According to DFT-PBEsol, hexagonal digallium trisulfide (+2% (0001) biaxial strain, out-of-plane dimension fixed) (remark: without LO-TO splitting) has an ω_max(Γ) of 391 cm-1. Experimentally, unstrained Ga2S3 (Cc) has a highest zone-centre phonon of 411 cm⁻¹ (powder, infrared spectroscopy).